First-principles data

| Formula | Symmetry | System | Functional | Remark | Result | observed |
|---|---|---|---|---|---|---|
| CaSnCl4 | #129 | at 4 GPa | rev-vdW-DF2 | - | lattice parameter a 5.129 Å; lattice parameter c 10.26 Å; mass per unit volume 3.699 g cm⁻³; mean nearest-neighbor separation 2.715 Å; minimum first-shell distance around Ca 2.845 Å; distance from calcium to the furthest atom in its first coordination sphere 2.995 Å | - |
| GeSiN2O | Cc | +1.5% biaxial strain in the (100) plane | GLLB-SC | - | electron effective mass 0.43 m_e | - |
| cubic perovskite lead zirconium oxide | - | - | GGA-PBEsol | - | mean nearest-neighbor separation 2.243 Å; lattice parameter a 4.143 Å; avg. NN distance at the Zr site (6 neighbors) 2.072 Å | a = 4.16 Å (cubic perovskite, paraelectric, 523 K) |
| Mg3Cd3Sb4 | #111 | - | GGA-PBEsol | - | cell volume per atom 29.1 A^3/atom | - |
| SnGe3SSe3 | #6 | +2.4% uniaxial strain along [010] | LDA | - | strain-induced change in total energy 2.489 meV atom⁻¹; uniaxial stress σ (positive in tension) 1.580 GPa | - |
| Ga5PAs4 | #160 | - | GGA-PBEsol | - | cell volume per atom 22.1 A^3/atom | - |
| GeSiC2 | #186 | on the lattice of SnSiC2 | GGA-PBE | - | C33 268.0 GPa; C44 114.4 GPa | - |
| wurtzite aluminum monophosphide | - | +1% biaxial strain in the (0001) plane | GW (G0W0@PBE) | - | calculated direct gap Eg,dir 3.109 eV | unstrained AlP (zincblende, F-43m): smallest direct gap 3.62 eV (300 K, excitonic gap, photoluminescence) |
| CdBiSbTe4 | - | sheet, on the lattice of MnBiSbTe4 | GGA-PBEsol | - | electron affinity 4.32 eV | - |
| PdAuAg6 | #123 | - | SevenNet-0 (machine-learned potential) | - | bulk elastic modulus 101 GPa | - |
| corundum (aluminium oxide) | - | at 15 GPa | PET-MAD-S 1.6 (machine-learned potential) | without LO-TO splitting | highest phonon wavenumber at q = 0 (without LO–TO splitting) 807 cm-1 | Al2O3 (corundum, R-3c) at ambient pressure: highest zone-centre phonon 751 cm⁻¹ (ceramic, Raman backscattering) |
| dimagnesium silicate | #164 | - | GGA-PBEsol | - | mass per unit volume 3.192 g cm⁻³; mean nearest-neighbor separation 1.774 Å; lattice parameter a 5.940 Å; lattice parameter c 4.792 Å; minimum Mg–neighbor distance d_min 2.045 Å | Mg2SiO4 (forsterite, Pnma): density 3.222 g/cm³ (298 K, specific gravity) |